Simulation summary

revTPSS gives hexagonal Ce₂NiSi₃ (space group P6̄m2) (remark: doubtful) a density of electronic states g(E) within roughly 0.2 eV on either side of the Fermi level of 0.965 states/eV per atom.

PET-OMAD-S (machine-learned potential) predicts that Ti5Mo2C3N4 (space group Imm2) has a min. optical phonon freq. at Γ (imag. as negative) of 87.82 cm⁻¹.

LAK predicts that FePt2Mn (space group Pmmm) has a computed E_gap of 0.00 eV.

HSE06 hybrid DFT gives B1 silver bromide a computed lowest direct band-gap energy E_dir of 3.554 eV. Experiment gives AgBr (phase not stated) a smallest direct gap of 4.44 eV (4.2 K, exciton peak plus binding energy, optical absorption).

DFT (PBE) predicts that cubic BiI₆K₂Rb (space group Fm3̄m) has a computed lowest direct band-gap energy E_dir of 2.894 eV.

r2SCAN meta-GGA predicts that rhombohedral Al₂As₂Ga₃P₃ (space group R3m) has a computed E_gap of 1.56 eV.

DFT-LDA gives rhombohedral F₃O₄PSn₃ (space group R3) ((0001)-plane biaxial strain: +0.5%) (remark: doubtful) an average electron effective mass of 0.92 m_e.

MS2 gives CsCl-type SiRu (space group Pm-3m) (remark: doubtful) a density of electronic states g(E) within roughly 0.2 eV on either side of the Fermi level of 0.113 states/eV per atom.

DFT (PBE) gives IrPd2Ni5Si8 (space group Pm) (-0.75% uniaxial strain along [100]) a density of electronic states g(E) within roughly 0.4 eV on either side of the Fermi level of 0.307 states/eV per atom, a strain energy of 0.420 meV atom⁻¹ and a uniaxial stress (+ tensile, − compressive) of -1.267 GPa.

r2SCAN+rVV10 gives pyrochlore Mn₂O₇Sb₂ (remark: not the ground state) an average electron effective mass of 2.42 m_e.

rev-vdW-DF2 gives monoclinic GeO₄Sn₃ (space group Cm) (+1% uniaxial strain parallel to [001]) a computed lowest direct band-gap energy E_dir of 1.620 eV.

PET-OMat-S (machine-learned potential) gives hexagonal Co₆Ge₆Hf (space group P6/mmm) (biaxially strained by +2.4% in the (0001) plane, cell otherwise fixed) a strain energy of 16.76 meV atom⁻¹ and a mean in-plane normal stress in the tension-positive convention of 7.935 GPa.

LDA+U gives monoclinic Br₂CuI₂Sb (space group P2/m) (external pressure of 1.5 GPa) (remark: doubtful) a m_h* (harmonic average over directions) of 0.598 m_e.

MACE-MPA-0 (machine-learned potential) gives marcasite-type osmium diphosphide (-1% uniaxial strain parallel to [100]) a mean atomic volume of 14.8 Å^3/atom. When unstrained OsP2 (Pnnm) is measured, the volume is 14.45 Å³/atom (120 K, diffraction).

DFT (PBE) gives cubic AlMo₄Se₈ (space group F4̄3m) a maximum local spin moment of 0.248 μB.

DFT (PBE) predicts that TaNbP2 (space group Imm2) (remark: doubtful) has a Voigt–Reuss–Hill shear modulus of 109.8 GPa, an E_VRH of 277.6 GPa, a VRH Poisson's ratio of 0.265, a longitudinal sound speed in the polycrystalline material of 6.261 km/s, a polycrystalline shear wave velocity of 3.541 km/s and an elastic Debye temperature θ_D of 466.0 K.